Simulation summary

Formula & Symmetry & System & measured & Functional & Remark & Result \\
\hline
Cd1 Fe2 Y3 & P4/mmm, no. 123 & on the lattice of Y3Fe2Zn & - & r2SCAN & doubtful: it relaxed to a cell whose proportions differ from the given one's by over 8% & net magnetic moment μ 0.6 μB/atom \\
Fe4 Sn3 & I4/mmm, no. 139 & - & - & PET-OMat-S (machine-learned potential) & - & mean atomic volume 17 A^3/atom \\
indium(I) bromide & Fm-3m, no. 225 & - & InBr (Cmcm): volume 32.67 Å³/atom (diffraction) & LDA & - & mean atomic volume 32 A^3/atom \\
H4 La2 S2 Sr1 & I4/mmm, no. 139 & - & - & SOGGA & without LO-TO splitting & highest-frequency Γ mode without LO–TO splitting 1022 cm-1 \\
Al4 In1 N2 P3 & R3m, no. 160 & - & - & PBEsol & - & VRH shear modulus G 44.44 GPa; VRH Young's modulus 116.5 GPa; elastic stiffness c11 162.2 GPa; elastic stiffness c12 73.17 GPa; elastic stiffness c13 59.42 GPa; elastic stiffness c33 221.1 GPa \\
LaTiO & P4/nmm & - & - & BLYP & doubtful & mean atomic volume 19 A^3/atom \\
Hf1 P2 Pd2 & P-3m1, no. 164 & - & - & PBEsol & - & bulk resistivity × MFP, basal plane 9.150 10⁻¹⁶ Ω m²; c-axis resistivity scaling figure of merit (ρ0λ) 8.134 10⁻¹⁶ Ω m²; Poisson's ratio (Hill) 0.349; polycrystalline P-wave velocity 5.057 km/s; transverse elastic wave velocity in the polycrystal 2.436 km/s; Debye temperature from elastic constants 323.7 K \\
Co1 Cu2 Sn2 & P-6m2, no. 187 & - & - & SOGGA & - & computed VBM–CBM gap 0.0 eV \\
ordered ReS1.5Te0.5 & Pm, no. 6 & - & - & HSE06+D3(BJ) & - & wavenumber of the lowest-lying optical phonon at the Brillouin zone centre (negative if imaginary) 115.2 cm-1 \\
NbCoSn half-Heusler & - & - & - & PBEsol & - & compression modulus 173 GPa \\
LiNi2P2 & I4/mmm & +4.5% biaxial strain in the (001) plane, other dimensions held & - & HSE06 & - & density of states within about 0.2 eV of the Fermi energy 0.372 states/eV per atom; E_strain 40.19 meV/atom; average in-plane normal stress (+ tensile, − compressive) 10.16 GPa \\
K1 La1 Rb1 Sb1 Se4 & P2/m, no. 10 & - & - & MS-B86bl & doubtful & hole conductivity effective mass (directional harmonic mean) 0.767 mₑ \\
TaNbWAg3 & Pm & - & - & BLYP & - & density of states within about 0.2 eV of the Fermi energy 0.824 states/eV per atom \\
Mg3ZrIr4 & Im-3m & - & - & rSCAN & - & density of states within about 0.2 eV of the Fermi energy 0.280 states/eV per atom \\
VCuPd2 & I-4m2 & - & - & MACE-MPA-0 (machine-learned potential) & - & mean atomic volume 14 A^3/atom \\
Ni2 Pd1 Pt1 & P4/mmm, no. 123 & - & - & RPA@PBEsol & doubtful: it includes the strain energy of another functional's geometry & formation energy per atom -0.1 eV/atom \\
Mo3 V2 & R-3m, no. 166 & - & - & PBEsol & without LO-TO splitting & highest-frequency Γ mode without LO–TO splitting 274 cm-1 \\
TiAgAl6 & P4/mmm & - & - & PBEsol & - & mean atomic volume 16 A^3/atom \\
Pt3Ni2 & C2/m & - & - & r2SCAN & without LO-TO splitting & highest-frequency Γ mode without LO–TO splitting 215 cm-1 \\
Br2 Cl2 In2 Sn1 & C2/m, no. 12 & - & - & rVV10 & - & Debye temperature from elastic constants 110.8 K \\
Eu1 Ge4 Ir4 Sr1 & Cmmm, no. 65 & - & - & PBEsol & - & formation energy per atom -0.7 eV/atom \\
Rb2NaLiSe2 & P-4m2 & - & - & evGW@r2SCAN & - & computed smallest direct gap 4.641 eV \\
F6 Sr1 Th1 & Fm-3m, no. 225 & - & - & r2SCAN+D3(BJ) & - & mean atomic volume 25 A^3/atom \\
F5 In1 Ti1 & Imm2, no. 44 & - & - & PBEsol & - & compression modulus 30 GPa \\